Computed values

1. PTeCl9 (Ima2): HSE theoretical band gap 2.88 eV
2. InSBr (R3m): HSE theoretical band gap 3.04 eV
3. KLaS<sub>2</sub> (R-3m): r2SCAN+rVV10 theoretical band gap 2.95 eV; vs observed: KLaS2 (R-3m): band gap 3.82 eV (doped, band edge in photoluminescence excitation)
4. Ba<sub>2</sub>PtThO<sub>6</sub> (Fm-3m): HSE theoretical band gap 4.15 eV
5. Lu<sub>2</sub>Sn<sub>2</sub>O<sub>7</sub> (Fd-3m): HSE theoretical band gap 4.42 eV
6. TlBiF<sub>4</sub> (Immm): HSE theoretical band gap 4.33 eV
7. RbScOF2 (P4/mmm): HSE theoretical band gap 5.44 eV
8. Na<sub>9</sub>H<sub>4</sub>F<sub>5</sub> (P2/m): HSE06+D3 theoretical band gap 5.46 eV
9. Mo<sub>2</sub>ReAlSi<sub>3</sub>B<sub>2</sub> (Amm2): r²SCAN theoretical band gap 0.00 eV
10. SbSBr (Pnma): DD-r2SCANH with spin-orbit coupling theoretical band gap 2.55 eV; vs observed: band gap 2.2 eV
11. ordered BaGe<sub>0.5</sub>Si<sub>0.5</sub> (Amm2): r2SCAN+rVV10 theoretical band gap 0.00 eV
12. Li<sub>2</sub>Tl<sub>2</sub>SiO<sub>4</sub> (C2): r²SCAN theoretical band gap 3.10 eV